First-principles data

DFT-PBE run on Zr4CAs4 [I4/mmm, #139], ε_biax = -3.6% in the (001) plane (remark: without LO-TO splitting) finished: ω_max(Γ) = 459 1/cm
DFT-PBEsol run on Sn3GeO8 [C2/m], -2.4% uniaxial strain along [010], other dimensions held finished: directional harmonic mean hole mass ⟨1/m_h*⟩⁻¹ = 1.431 m₀, strain-induced change in total energy = 9.746 meV per atom, uniaxial stress σ (positive in tension) = -11.07 GPa
DFT-PBEsol run on VS2, sheet, uniaxially strained by -1.5% along a shortest lattice vector finished: work function φ = 5.98 eV
PET-MAD-S 1.6 (machine-learned potential) run on Sr2Pd4As2SbP [P4mm, #99], ε_biax = +2.4% in the (100) plane finished: atomic volume = 20.8 Å³ per atom
SevenNet-0+D3(BJ) (machine-learned potential) run on WMoSe2Te2 [P-6m2, #187] finished: bulk elastic modulus = 63 GPa
PBE+D3(BJ) run on AuBr [P42/ncm], +2.4% biaxial strain in the (001) plane, other dimensions held finished: static dielectric constant κ = 6.4
SevenNet-0 (machine-learned potential) run on ZnSiO3 [Ibam, #72] finished: formation energy from the elements = -2.28 eV/atom [expt.: ZnSiO3 (phase not stated): formation enthalpy -1263 kJ/mol (298 K)]
DFT (LDA) run on Sc2In2GaN5 [R3m, #160], ε_biax = -0.75% in the (0001) plane finished: cell parameter a = 3.153 Å, lattice constant c = 38.33 Å, mass per unit volume = 6.934 g cm⁻³, mean nearest-neighbour distance = 2.203 Å, shortest center-to-vertex distance in the In coordination polyhedron = 2.274 Å, maximum first-shell bond length around indium = 2.294 Å
DFT-r2SCAN run on zinc blende GaBi [F-43m, #216] (remark: doubtful: it includes the strain energy of another functional's geometry) finished: formation energy from the elements = -0.02 eV/atom
MACE-MPA-0+D3(BJ) (machine-learned potential) run on Ga2TeSe [P3m1, #156], ε_biax = +1.6% in the (0001) plane finished: atomic volume = 27.4 Å³ per atom
PBEsol+D3(BJ) run on HgAsSe2 [R-3m, #166] finished: atomic volume = 21.5 Å³ per atom
DFT-PBE run on SrGeTeS6 [P-31c, #163] finished: formation energy from the elements = -0.34 eV/atom
HSE06@PBE run on rhombohedral GeTe, ε_biax = -0.75% in the (0001) plane finished: calculated energy gap = 0.56 eV [expt.: unstrained GeTe (distorted rock salt, R3m): band gap 0.6 eV]
DFT-PBE run on Mg3Cd3Zn2S8 [C2/m] finished: calculated E_g (direct) = 1.023 eV
DFT-PBEsol run on BiSbI6, sheet finished: cell parameter a = 7.507 Å, mean nearest-neighbour distance = 3.022 Å, thickness d from the bottommost to the topmost atom = 3.573 Å
PET-MAD-S 1.6 (machine-learned potential) run on Al4Te2SeS [P3m1, #156] (remark: doubtful: it includes the strain energy of another functional's geometry) finished: formation energy from the elements = -0.64 eV/atom
DFT-PBE run on Fe4Ni [C2/m, #12], ε_biax = +1.5% in the (100) plane finished: Fermi-level density of states = 0.781 states/eV per atom, spin polarization near the Fermi level = -54.42 %, maximum spin magnetic moment on a single atom = 2.608 Bohr magnetons, strain-induced change in total energy = 1.972 meV per atom, average in-plane stress (σ_xx + σ_yy)/2 (tensile > 0) = 1.963 GPa
DFT-PBEsol run on NiAs-type NiBi [P63/mmc, #194] finished: near-Fermi-level density of states (DOS, window half-width ≈ 0.2 eV) = 0.630 states/eV per atom, average electron speed at the Fermi level = 6.094 10⁵ m/s
TPSS run on Mn5S8 [C2/m, #12] (remark: doubtful: it includes the strain energy of another functional's geometry) finished: formation energy from the elements = -0.54 eV/atom
DFT-r2SCAN run on CaPbHfTiO6 [Pm, #6], pressurized to 3 GPa (remark: doubtful: the cells may differ in a second way, such as a distortion that only some of them made, so their differences needn't come from the stated change) finished: directional harmonic mean hole mass ⟨1/m_h*⟩⁻¹ = 1.021 m₀
DFT-PBE run on Y2Hf2O7 pyrochlore, ε_[110] = +0.5%, uniaxial finished: atomic volume = 13.2 Å³ per atom
DFT-PBE run on Ti2N2O [Cmc21] finished: mass per unit volume = 2.780 g cm⁻³, cell parameter a = 10.09 Å, unit cell dimension b = 6.052 Å, lattice constant c = 5.466 Å, average nearest-neighbor distance at the 4-coordinate Ti site = 1.895 Å
DFT-PBE run on V2O5 [Cm, #8], cell parameters taken from Ta2O5 finished: calculated energy gap = 1.46 eV [expt.: unstrained V2O5 (Pmmn): band gap 2.3 eV]
rev-vdW-DF2 run on tetragonal CrB finished: near-Fermi-level density of states (DOS, window half-width ≈ 0.2 eV) = 0.536 states/eV per atom
DFT-PBE run on K2RuCl3Br3 [R3m, #160], ε_biax = +1% in the (0001) plane finished: cell parameter a = 7.342 Å, lattice constant c = 17.53 Å, mass per unit volume = 3.199 g cm⁻³, mean nearest-neighbour distance = 2.671 Å, shortest center-to-vertex distance in the K coordination polyhedron = 3.540 Å, maximum first-shell bond length around potassium = 3.687 Å
DFT-PBEsol run on Bi4OSe5, sheet finished: calculated E_g (direct) = 1.310 eV
DFT-PBE run on PdAu [R-3m, #166], ε_biax = +3.6% in the (10-10) plane finished: near-Fermi-level density of states (DOS, window half-width ≈ 0.2 eV) = 0.680 states/eV per atom, average electron speed at the Fermi level = 4.961 10⁵ m/s, strain-induced change in total energy = 22.44 meV per atom, average in-plane stress (σ_xx + σ_yy)/2 (tensile > 0) = 6.002 GPa
PET-OMat-S (machine-learned potential) run on PbTi2SnO6 [Fm-3m, #225] finished: lowest Γ-point phonon frequency excluding acoustic modes (imaginary reported as negative) = -198.5 1/cm
PBE+D3(BJ) run on ZrTe2 [P-3m1, #164] finished: C13 = 16.03 GPa, C33 = 62.68 GPa, C44 = 24.68 GPa, Poisson's ratio from the Hill-averaged bulk and shear moduli = 0.197
PET-MAD-S 1.6 (machine-learned potential) run on BaP2 [P6/mmm, #191] finished: formation energy from the elements = -0.78 eV/atom
BLYP run on Sn2CSi [P-4m2, #115] finished: calculated energy gap = 0.00 eV
DFT-r2SCAN run on CaTiO3 [P4mm, #99], cell parameters taken from SrTiO3 finished: calculated energy gap = 2.46 eV [expt.: unstrained CaTiO3 (orthorhombic, Pnma): band gap 3.6 eV]